DFT results

Calculations on Na2Tl4Pb3 in C2/m with Eliashberg theory (on r2SCAN's linear response, with PBEsol's spin-orbit correction) (remark: relaxed again into space group C2/m) yield a Sommerfeld constant from r2SCAN with any spin-orbit coupling correction included of 18.08 mJ/(mol K²), an anisotropic Eliashberg Tc (r2SCAN, with any spin-orbit correction) of 3.1 K, an EPC constant λ (r2SCAN, SOC-corrected where applicable) of 1.04, an isotropic Eliashberg Tc (r2SCAN, SOC-corrected where applicable) of 3.1 K, a superconducting gap variation across the Fermi surface (r2SCAN, SOC-corrected where applicable) of 17 % and a London magnetic penetration depth of the defect-free crystal (r2SCAN plus any SOC correction) of 85 nm.

Calculations on cubic perovskite SrNbO3 in Pm-3m with r2SCAN, from the Fermi surface yield a mean plasma energy ħω_p of 4.83 eV.

With r2SCANh, we obtain for CsK(ClO4)2 in P2_1/m a calculated smallest valence-to-conduction band separation at the same k-point of 7.60 eV, a calculated fundamental gap including spin–orbit effects of 7.60 eV, a theoretical density of 2.97 g/cm3 and a signed distance to the hull of all other phases (positive above) of 50 meV atom⁻¹.

With r2SCAN, we obtain for Y5Pd2 in C2/c a formation energy per atom of -0.5 eV/atom.

With r2SCAN, we obtain for Nb4V2Si5 in Ibam a superconducting gap variation across the Fermi surface (r2SCAN, SOC-corrected where applicable) of 44 %, a London magnetic penetration depth of the defect-free crystal (r2SCAN plus any SOC correction) of 91 nm, an intrinsic coherence length ξ0 (r²SCAN, SOC-corrected where applicable) of 69 nm, a λ⟨ω²⟩ (r2SCAN, with any SOC correction) of 417 meV² and an Allen-Dynes logarithmic average frequency ωln (r2SCAN, any SOC correction included) of 23.4 meV.

With HSE06, we obtain for Cd2ZnSe3 in Cmc2_1 a calculated bandgap of 1.8 eV. Experiment gives Cd2ZnSe3 (alloy, P63mc) a band gap of 1.99 eV (295 K, photoluminescence).

With r2SCAN, with independent particles, we obtain for YIr3B2 in P6/mmm a film extinction coefficient at 248 nm of 2.10 and a film refractive index at 248 nm of 2.38.

Calculations on HfZr2 (11-22) in P6/mmm with r2SCAN yield a surface energy per unit area of 1.9 J m-2.

Calculations on RbRuF6 in R-3m with r2SCAN yield a modulus of elasticity in shear of 8 GPa and an elastic modulus (E) of 22 GPa.

Calculations on Mn5ZnGa4 in P-1 with r2SCAN yield a V/N of 14 Å3/atom.

With r2SCAN+rVV10, we obtain for Ho2Mg (041) in Cmcm an E_vac − EF of 3.0 eV.

Calculations on CuGaSnS4 in I-4 with HSE06 yield a calculated smallest valence-to-conduction band separation at the same k-point of 2.21 eV, a theoretical density of 4.04 g/cm3 and a signed distance to the hull of all other phases (positive above) of 28 meV atom⁻¹.